DFT results

Q: What does WC give for a (100)-oriented palladium disulfide surface (Pbca) (8.3 Å film)?
A: The surface energy σ is 0.8 J/m².

Task: estimate the PBE result for CoAu (P4/mmm).
Answer: density of states N(E) averaged over approximately EF ± 0.4 eV 1.320 states/eV per atom, spin polarisation near the Fermi level -76.71 %, largest local spin magnetic moment μ_spin 1.819 Bohr magnetons, intraband plasma frequency ωp (isotropic average) 6.394 eV, ωp (basal plane) 6.388 eV and ħω_p,c 6.405 eV

Task: estimate the PET-OMat-S (machine-learned potential) result for Ni3Sn4 (C2/m).
Answer: formation energy per atom -0.2 eV per atom
In the lab, Ni3Sn4 (C2/m) shows a formation enthalpy of -168 kJ/mol, or -0.2487 eV/atom (solution calorimetry in liquid tin).

Task: estimate the vdW-DF-cx result for a (11-20)-oriented MgSnAs2 surface (R3m) (8.7 Å film).
Answer: electron affinity χ 4.6 eV

Task: estimate the r2SCAN result for the point defect V_S^{0} in aluminum thiophosphate (I-4) (30-atom cell).
Answer: average outward displacement of the defect's nearest neighbors -0.311 Å and maximum host-atom displacement Δr_max 0.610 Å

Q: What does r2SCAN+D4 give for the point defect Au_Zn in ordered Hg0.5Zn0.5Te (R3m) (1 in 7)?
A: The substitutional energy is 1.4 eV.

Q: What does MACE-MPA-0 (machine-learned potential) give for the (001) surface of Mg3Zn2O5 (Immm) (15.0 Å film)?
A: The surface energy σ is 1.9 J/m².

Q: What does r2SCAN give for ZrTaSiGe (Pmmm)?
A: The density of states N(E) averaged over approximately EF ± 0.4 eV is 0.463 states/eV per atom.

Q: What does r2SCAN give for the point defect V_W^{0} in ordered Hf0.5Ti2.5WC4 (C2/m) (32-atom cell)?
A: The density of states N(E) averaged over approximately EF ± 0.4 eV is 0.220 states/eV per atom.

Task: estimate the r2SCAN result for a (010)-oriented Pb4SnS3Te2 surface (I4mm) (9.3 Å film).
Answer: surface energy σ 0.2 J/m²

Task: estimate the PET-OMat-S (machine-learned potential) result for a (110)-oriented rock-salt magnesium oxide surface (6.0 Å film).
Answer: surface energy σ 2.1 J/m²
In the lab, MgO (Fm-3m) shows a surface energy of 1.2 J/m² (experimental).

Q: What does EAM (force field) give for Fe3CoPdNi (Cm)?
A: The compression modulus is 146 GPa.

Task: estimate the PET-OMat-S (machine-learned potential) result for CoNiGeSi (Pmn21).
Answer: minimum optical phonon frequency ω_min at the Γ point (imaginary modes negative) 124.7 cm^-1

Task: estimate the r2SCAN result for CuSn4 (Ccce).
Answer: formation energy per atom 0.1 eV per atom

Task: estimate the PBEsol result for SnSi4C5 (R3m).
Answer: formation energy per atom 0.0 eV per atom

Task: estimate the RPBE result for the (001) surface of AuIn4 (Ccce) (12.8 Å film) (remark: doubtful: it includes the strain energy of another functional's geometry).
Answer: surface energy σ 0.4 J/m²

Q: What does PBEsol give for a (110)-oriented thortveitite-type yttrium disilicate surface (10.7 Å film)?
A: The computed energy gap is 4.3 eV.

Q: What does PBEsol give for the point defect N_C (next to 4 Nb and 2 Ta) in ordered Ta0.5Nb0.5C (P4/mmm) (1 in 16)?
A: The lattice parameter a is 3.141 Å, the unit-cell parameter c is 4.442 Å, the average of the 6 shortest interatomic distances from the doping site is 2.277 Å and the change in average atomic volume is -0.208 %.

Task: estimate the PBE result for a (110)-oriented body-centered cubic molybdenum surface (4.5 Å film).
Answer: surface energy σ 2.7 J/m²
When Mo (Im-3m) is measured, the mean surface energy is 1.96 J/m² (solid-vapor, at the melting point).

Q: What does LDA give for the point defect Ge_P (site 2 of 2) in Lu4P2S3 (P-6m2) (1 in 6) (remark: doubtful)?
A: The net spin magnetization integrated over the cell is 0.406 Bohr magnetons and the largest local spin magnetic moment μ_spin is 0.074 Bohr magnetons.

Task: estimate the PBE+D3(BJ) result for rhombohedral antimony triiodide (R-3).
Answer: computed minimum direct band gap 2.010 eV
In the lab, it shows a band gap of 2.2 eV.

Q: What does PBEsol give for ordered BaHf0.5Zr0.5O3 (P4/mmm)?
A: The computed maximum gap around the Fermi energy is 3.278 eV and the computed HOMO-LUMO gap is 3.278 eV.

Task: estimate the r2SCAN result for the point defect V_Cu^{0} (site 3 of 3) in SrHfCu10 (P6/mmm) (36-atom cell, from the pure elements).
Answer: E_form 0.1 eV

Task: estimate the PBEsol result for a (11-20)-oriented WC-type tantalum nitride surface (10.2 Å film).
Answer: surface energy σ 3.5 J/m²

Task: estimate the PBE+D3(BJ) result for a (001)-oriented rubidium fluorosulfite surface (P21/m) (20.4 Å film).
Answer: electron affinity χ 2.2 eV

Q: What does MACE-MPA-0+D3(BJ) (machine-learned potential) give for a sheet of claudetite (As2O3) (P21/c) (2 layers)?
A: The cleavage energy Ecl is 0.4 J/m².

Task: estimate the PBE+D3 result for an atomically thin sheet of germanium disulfide (P42/nmc) (4 layers).
Answer: electron affinity χ 4.6 eV

Task: estimate the AM05 result for a (11-20)-oriented ordered Cd0.5Hg0.5Se0.5Te0.5 surface (R3m) (4.5 Å film).
Answer: computed energy gap 1.8 eV

Task: estimate the r2SCAN+D3(BJ) result for the point defect V_N^{0} (site 2 of 2) in beta-germanium nitride (P63/m) (28-atom cell, N-rich) (remark: doubtful: it includes the strain energy of another functional's geometry).
Answer: E_form 3.2 eV

Q: What does PBEsol give for Bi substituting for Hg (site 1 of 2) in CdHg2Se3 (P3m1) (1 in 8)?
A: The lattice parameter a is 4.372 Å, the unit-cell parameter c is 10.75 Å, the average of the 4 shortest interatomic distances from the doping site is 2.836 Å and the change in average atomic volume is 3.108 %.

Task: estimate the PBE0@PBE result for a sheet of 2H-SnS2 (P-3m1) (2 layers).
Answer: computed minimum direct band gap 3.256 eV
In experiments on bulk SnS2 (P-3m1), the smallest direct gap is 2.88 eV (optical measurement).

Q: What does SevenNet-0 (machine-learned potential) give for the point defect V_In^{0} in CuAu-type In0.5Ga0.5P (32-atom cell, from the pure elements)?
A: The E_form is 2.7 eV.